Computed values

PET-OMat-S (machine-learned potential) run on TiNbFe4 in P63mc, no. 186 finished: B_0 = 120 GPa
GGA-PBE run on H2YGaO4 in Pm, no. 6 finished: conduction-band effective mass = 0.39 m₀
vdW-DF-cx run on Ga2AsBi (11-20) in R3m, no. 160, film 4.2 angstroms in thickness finished: ionization potential = 4.7 eV
GGA-PBE run on SnGeO4 in P2 finished: maximum phonon frequency at Γ (simulation cell) = 848.1 cm-1
DFT-LDA run on aluminium sulfide (Al2S3) in R-3c, no. 167 finished: formation energy per atom = -1.3 eV/atom [experiment: Al2S3 (P61): formation enthalpy -172.9 kcal/mol (298 K, combustion microbomb calorimetry)]
GGA-PBEsol run on Cd4Hg2S3Se3 in P3m1 finished: calculated E_LUMO − E_HOMO = 0.120 eV
GGA-PBE run on antifluorite Mg2Sn in Fm-3m, (111) surface, 11.8 Å film finished: E_surf = 0.4 J/m^2
GGA-PBE run on SnGe2Bi3Sb3Se12, two-dimensional structure finished: workfunction = 5.5 eV
PW91 run on cadmium telluride (CdTe), (110) slab, film 7.0 angstroms in thickness finished: calculated min. direct gap = 1.580 eV [experiment: bulk CdTe (zinc blende, F-43m): band gap 1.5 eV]
GGA-PBEsol run on TiNbO4 (010) in Cmmm, no. 65, film 13.5 angstroms in thickness finished: E_surf = 0.6 J/m^2
HSE06@PBE run on Al3PAs2 in I-4m2, no. 119, neutral P-on-Al antisite (next to 4 As), supercell of 30 atoms finished: calculated largest spacing between adjacent energy levels near the Fermi level = 1.358 eV, calculated E_LUMO − E_HOMO = 0.541 eV
AM05 run on LaP3O9 in C2221, N substituting for O (site 4 of 5), 1 in 18 (remark: doubtful: differences from other cells or methods may come from unequal k-meshes, smearings or other settings) finished: maximum local spin moment = 0.536 μB
PET-OMat-S (machine-learned potential) run on CdHgZnSe3 in P3m1 finished: mean atomic volume = 28 Å³/atom
MACE-MPA-0 (machine-learned potential) run on orthorhombic zinc monoantimonide finished: mean atomic volume = 26 Å³/atom [experiment: volume 24.41 Å³/atom (diffraction)]
GGA-PBEsol run on TiTa2NbC4 in P2/m, no. 10 finished: density of electronic states g(E) within roughly 0.4 eV on either side of the Fermi level = 0.324 states/eV per atom
HSEsol run on In2GaN3 in I-4m2, no. 119 finished: calculated band gap = 0.8 eV
SevenNet-0 (machine-learned potential) run on GaAlAsSb in R3m finished: B_0 = 49 GPa
HSE06@PBE run on NaAgClBr (11-20) in R3m, no. 160, film 4.1 angstroms in thickness finished: conduction band minimum below the vacuum level = 2.9 eV
DFT-LDA run on D022 titanium trialuminide (100), film 7.6 angstroms in thickness finished: density of electronic states g(E) within roughly 0.2 eV on either side of the Fermi level = 0.744 states/eV per atom
GGA-PBEsol run on LiGeNO in Pca21, no. 29 finished: formation energy per atom = -1.3 eV/atom
PBE0 run on GaAl5As5P in Pm, no. 6 finished: calculated band gap = 2.7 eV
AM05 run on copper(II) oxide (CuO), thin film exposing the (101) face, around 8 angstroms thick, outermost oxygen swapped out for sulfur finished: workfunction = 5.4 eV
r²SCAN run on Ca2ZrHfO6 in R3m, no. 160 finished: formation energy per atom = -3.6 eV/atom
SevenNet-l3i5 (machine-learned potential) run on SiGe in Pmc21, no. 26, neutral Si vacancy (next to 3 Ge and 1 Si), 24-atom host supercell, Ge-rich regime finished: E_f = 2.0 eV